Calculated properties

TaSc2MgS6 (No. 12); r²SCAN+rVV10; theoretical density 4.01 g/cm3; signed distance to the hull of all other phases (positive above) 37 meV atom⁻¹; cohesive energy 5.48 eV atom⁻¹; Fermi-level density of states 0.19 per eV per atom
MgSiO3 (No. 67); r2SCAN; ion-clamped dielectric constant (r²SCAN) 2.29; vs experiment: MgSiO3 (Pbca): electronic permittivity = 2.66 (along c, 60 K, polarised infrared reflectance)
NbLa2Sr2As5 (No. 11), spin-restricted; r2SCAN; ΔE_f -1.32 eV atom⁻¹
V9AgY2S18 (No. 12); r2SCAN; mean atomic volume 19.6 Å³ per atom